Computed values

Q: What does a Pourbaix diagram (r2SCAN, with tabulated energies of ions and oxides) give for Mn3Co3Ga2 in R3m (pH: 7)?
A: The ΔG_pbx (pH 7, 1.23 V) is 3.89 eV per atom, the atomic fraction lost to dissolution or gas evolution at pH 7 and 1.23 V (excluding O and H) is 0.00 % and the volume of oxygen-bearing solid decomposition products relative to the original volume at 1.23 V and pH 7 is 2.2.

Q: What does a Pourbaix diagram (r2SCAN, with tabulated energies of ions and oxides) give for HfPtGa in P-62c (pH: 7)?
A: The ΔG_pbx (pH 7, 1.23 V) is 4.75 eV per atom, the atomic fraction lost to dissolution or gas evolution at pH 7 and 1.23 V (excluding O and H) is 0.00 % and the volume of oxygen-bearing solid decomposition products relative to the original volume at 1.23 V and pH 7 is 1.8.